DFT results

Calculations on Ni5GaP (P4/mmm) (-1.6% biaxial strain in the (100) plane) with DFT-LDA yield a theoretical band gap E$_g$ of 0.00 eV.

With HSE06 hybrid DFT, we obtain for GaVSe$_4$ (Pnc2) a density of states within about 0.4 eV of the Fermi energy of 0.304 states/eV per atom.

With PBEsol+SOC, we obtain for trigonal RuK2F6 (No. 164) a magnetization M of 0.22 μB/atom.

Calculations on Ca2MnSbO6 (C2/m) with DFT (PBEsol) (remark: not the ground state; doubtful: the gap is so narrow that the bands may be inverted) yield a m$_e$* of 0.78 m0.

With HSEsol, we obtain for CsBi4Te6 (C2/m) a theoretical band gap E$_g$ of 0.76 eV. When it is measured, the band gap is 0.08 eV (approximate).

Calculations on CoPtGeSi (Pmc21) with mBEEF yield a density of states within about 0.2 eV of the Fermi energy of 0.193 states/eV per atom.

With r2SCAN meta-GGA, we obtain for H-type lanthanum disilicate (-1.6% uniaxial deformation along [010]) a cell volume per atom of 13.1 Å3/atom. Experimentally, unstrained La2Si2O7 (P-1) has a volume of 13.17 Å³/atom (diffraction).

With MGGAC, we obtain for monoclinic MnCaCl4 (No. 10) (remark: doubtful) a m$_e$* of 1.79 m0.

Calculations on MnPt$_5$Ga$_4$ (P4/mmm) with PBEsol+DMFT yield a long-time d-shell moment in the paramagnet (maximum over sites) of 3.792 μ_B and a maximum equal-time d-shell moment of 3.903 μ_B.

Calculations on orthorhombic cesium lead bromide with BEEF-vdW yield a heat of formation of -1.54 eV/atom.

Calculations on PdHg$_2$Zn$_2$ (R$\bar{3}$m) with MVS yield a theoretical band gap E$_g$ of 0.00 eV.

With PET-OMat-S (machine-learned potential), we obtain for Hf$_2$CrN (P6$_3$/mmc) (remark: not the ground state) a heat of formation of -0.69 eV/atom.

Calculations on CaPbHgO$_2$Cl$_2$ (Cm) with DFT (PBEsol) (remark: doubtful) yield a hole conductivity effective mass (directional harmonic mean) of 1.655 m0.

With DFT (PBEsol), we obtain for Au$_5$Zn$_3$ (P4/mmm) (+0.5% equibiaxial strain in (001)) a density of states within about 0.2 eV of the Fermi energy of 0.233 states/eV per atom, an elastic strain energy of 0.209 meV atom⁻¹ and an average of the two in-plane principal stresses (tension taken as positive) of 0.494 GPa.

With EAM (force field), we obtain for WAl5 (R32) (+2% biaxial strain in the (10-10) plane, other dimensions held) an elastic strain energy of 6.616 meV atom⁻¹ and an average of the two in-plane principal stresses (tension taken as positive) of 2.843 GPa.

Calculations on tetragonal SrSnO3 (I4/mcm) (-3.6% uniaxial strain along [110]) with MACE-MPA-0 (machine-learned potential) yield an elastic strain energy of 12.03 meV atom⁻¹ and a uniaxial tensile stress (negative in compression) of -8.030 GPa.

With r2SCAN meta-GGA, we obtain for CuFeBr$_2$I$_2$ (C2) (remark: doubtful) a m$_e$* of 5.36 m0.

With DFT-LDA, we obtain for VIrCoGa (F-43m) a theoretical band gap E$_g$ of 0.00 eV.

Calculations on FeIrZn$_4$ (C2/m) with DFT (PBEsol) yield a calculated density of 10.81 g/cm³, a mean NN distance of 2.473 Å, a cell length a of 8.902 Å, a unit-cell parameter b of 4.154 Å, a c of 5.207 Å and a β angle of the conventional unit cell of 125.6 °.

Calculations on RnF$_3$ (P2$_1$/c) (fixed XeF$_3$ cell) with rVV10 yield a m$_e$* of 1.28 m0.

With r2SCAN meta-GGA, we obtain for Co$_5$Al$_3$ (P3m1) (fixed Cu$_5$Al$_3$ cell) a magnetization M of 1.00 μB/atom.

With DFT (PBEsol), we obtain for La$_2$AgAs$_2$O (C2/m) (+1.6% uniaxial deformation along [001]) an elastic strain energy of 0.839 meV atom⁻¹ and a uniaxial tensile stress (negative in compression) of 0.838 GPa.

Calculations on Ag$_4$Cu$_3$Al (I4/mmm) with PET-OMAD-S (machine-learned potential) yield a cell volume per atom of 14.4 Å3/atom.

Calculations on Mn$_3$Ir$_4$Ga (Pmmm) (-1.6% equibiaxial strain in (001)) with r2SCAN meta-GGA yield a density of states within about 0.2 eV of the Fermi energy of 0.702 states/eV per atom, a spin polarization ratio near the Fermi energy of 22.49 % and a largest single-site spin moment (m$_{max}$) of 3.404 μ_B.

With AFQMC, we obtain for Li2MgZnN2 (R3m) a crystal binding energy relative to isolated atoms of 3.256 eV/atom.

Calculations on TiRhCoPb (F$\bar{4}$3m) with DFT (PBEsol) (remark: not the ground state) yield a bulk modulus of 171 GPa.

Calculations on Ba2CdAs2 (Ibam) (on the lattice of Ba2MgAs2) with MS0 yield a m$_e$* of 0.59 m0.

With WC, we obtain for MgYCu$_2$ (P6$_3$/mmc) a density of states within about 0.2 eV of the Fermi energy of 0.742 states/eV per atom.

With PET-OMAD-S (machine-learned potential), we obtain for AsTe (Fm-3m) a cell volume per atom of 24.9 Å3/atom.

With M08-HX, we obtain for AuCl$_3$ (gold(III) chloride) (P2$_1$/c) a theoretical lowest direct bandgap of 5.252 eV and a median energy of optical excitations of 11.24 eV.

Calculations on Cu2Sb-type MnAlGe (P4/nmm) (+0.5% uniaxial strain along [100]) with HSE06 hybrid DFT (remark: doubtful) yield an elastic strain energy of 0.162 meV atom⁻¹ and a uniaxial tensile stress (negative in compression) of 0.534 GPa.

With r²SCAN+D4, we obtain for C6H6Ga2F2O4 (P-1) (remark: without LO-TO splitting) a highest optical phonon frequency at Γ of 3523 1/cm.